DFT-r2SCAN run on Pb4Zr3TiO12 (P1, no. 1) finished: position of the strongest Raman peak = 71 1/cm, Raman peak area percent (strongest line) = 6, differential Raman cross section per unit volume of the strongest line = 160 ×10⁻⁹ per cm per sr, Raman efficiency summed over all modes = 2600 ×10⁻⁹ per cm per sr, average electronic permittivity ε_el = 5.78
DFT-r2SCAN run on Sr4O(SeO3)Se2 (Pm, no. 6) finished: position of the strongest Raman peak = 714 1/cm, Raman peak area percent (strongest line) = 31, differential Raman cross section per unit volume of the strongest line = 470 ×10⁻⁹ per cm per sr, Raman efficiency summed over all modes = 1500 ×10⁻⁹ per cm per sr, average electronic permittivity ε_el = 4.18
DFT-r2SCAN run on BaAu2F8 (I-4, no. 82) finished: position of the strongest Raman peak = 582 1/cm, Raman peak area percent (strongest line) = 16, differential Raman cross section per unit volume of the strongest line = 100 ×10⁻⁹ per cm per sr, Raman efficiency summed over all modes = 650 ×10⁻⁹ per cm per sr, average electronic permittivity ε_el = 2.59
DFT-r2SCAN run on BaAlSiH (P3m1, no. 156) finished: position of the strongest Raman peak = 140 1/cm, Raman peak area percent (strongest line) = 40, differential Raman cross section per unit volume of the strongest line = 7400 ×10⁻⁹ per cm per sr, Raman efficiency summed over all modes = 18000 ×10⁻⁹ per cm per sr, average electronic permittivity ε_el = 12.03
DFT-r2SCAN run on inverse spinel Zn2SnO4 (P4_122, no. 91) finished: position of the strongest Raman peak = 658 1/cm, Raman peak area percent (strongest line) = 58, differential Raman cross section per unit volume of the strongest line = 170 ×10⁻⁹ per cm per sr, Raman efficiency summed over all modes = 290 ×10⁻⁹ per cm per sr, average electronic permittivity ε_el = 4.09 [experiment: Zn2SnO4 (Fd-3m): electronic permittivity 4.06 (film, optical reflectance)]
r²SCAN+rVV10 and r²SCAN run on HgCd4S5 (R3m) finished: position of the strongest Raman peak = 197 1/cm, Raman peak area percent (strongest line) = 43, differential Raman cross section per unit volume of the strongest line = 440 ×10⁻⁹ per cm per sr, Raman efficiency summed over all modes = 1000 ×10⁻⁹ per cm per sr, average electronic permittivity ε_el = 6.19
DFT-r2SCAN run on CaTiSi2O7 (C2, no. 5) finished: position of the strongest Raman peak = 949 1/cm, Raman peak area percent (strongest line) = 11, differential Raman cross section per unit volume of the strongest line = 39 ×10⁻⁹ per cm per sr, Raman efficiency summed over all modes = 350 ×10⁻⁹ per cm per sr, average electronic permittivity ε_el = 3.63
DFT-r2SCAN run on ordered Mg0.2Zn0.8Se (P3m1, no. 156) finished: position of the strongest Raman peak = 53 1/cm, Raman peak area percent (strongest line) = 28, differential Raman cross section per unit volume of the strongest line = 21 ×10⁻⁹ per cm per sr, Raman efficiency summed over all modes = 74 ×10⁻⁹ per cm per sr, average electronic permittivity ε_el = 5.86
DFT-r2SCAN run on HfNb(PO4)3 (R3c, no. 161) finished: position of the strongest Raman peak = 1093 1/cm, Raman peak area percent (strongest line) = 8, differential Raman cross section per unit volume of the strongest line = 43 ×10⁻⁹ per cm per sr, Raman efficiency summed over all modes = 510 ×10⁻⁹ per cm per sr, average electronic permittivity ε_el = 3.09
DFT-r2SCAN run on Cu4HfSe4 (I-42m) finished: position of the strongest Raman peak = 251 1/cm, Raman peak area percent (strongest line) = 41, differential Raman cross section per unit volume of the strongest line = 4300 ×10⁻⁹ per cm per sr, Raman efficiency summed over all modes = 10000 ×10⁻⁹ per cm per sr, average electronic permittivity ε_el = 8.20
r²SCAN+rVV10 and r²SCAN run on defect chalcopyrite CdAl2Se4 (I-4) finished: position of the strongest Raman peak = 136 1/cm, Raman peak area percent (strongest line) = 64, differential Raman cross section per unit volume of the strongest line = 1400 ×10⁻⁹ per cm per sr, Raman efficiency summed over all modes = 2200 ×10⁻⁹ per cm per sr, average electronic permittivity ε_el = 5.61
r²SCAN+rVV10 and r²SCAN run on GaGeAsSe (P3m1, no. 156) finished: position of the strongest Raman peak = 136 1/cm, Raman peak area percent (strongest line) = 56, differential Raman cross section per unit volume of the strongest line = 9500 ×10⁻⁹ per cm per sr, Raman efficiency summed over all modes = 17000 ×10⁻⁹ per cm per sr, average electronic permittivity ε_el = 9.14
r²SCAN+rVV10 and r²SCAN run on Ag3VSe2S2 (Cmm2, no. 35) finished: position of the strongest Raman peak = 250 1/cm, Raman peak area percent (strongest line) = 22, differential Raman cross section per unit volume of the strongest line = 1500 ×10⁻⁹ per cm per sr, Raman efficiency summed over all modes = 7000 ×10⁻⁹ per cm per sr, average electronic permittivity ε_el = 5.90
DFT-r2SCAN run on Rh2UO6 (P42/mnm) finished: position of the strongest Raman peak = 728 1/cm, Raman peak area percent (strongest line) = 68, differential Raman cross section per unit volume of the strongest line = 13000 ×10⁻⁹ per cm per sr, Raman efficiency summed over all modes = 19000 ×10⁻⁹ per cm per sr, average electronic permittivity ε_el = 10.30
DFT-r2SCAN run on La2O2(SeO3) (Pc, no. 7) finished: position of the strongest Raman peak = 820 1/cm, Raman peak area percent (strongest line) = 17, differential Raman cross section per unit volume of the strongest line = 160 ×10⁻⁹ per cm per sr, Raman efficiency summed over all modes = 950 ×10⁻⁹ per cm per sr, average electronic permittivity ε_el = 3.67
r²SCAN+rVV10 and r²SCAN run on Ba2SiSe4 (P21/m) finished: position of the strongest Raman peak = 230 1/cm, Raman peak area percent (strongest line) = 39, differential Raman cross section per unit volume of the strongest line = 790 ×10⁻⁹ per cm per sr, Raman efficiency summed over all modes = 2000 ×10⁻⁹ per cm per sr, average electronic permittivity ε_el = 5.18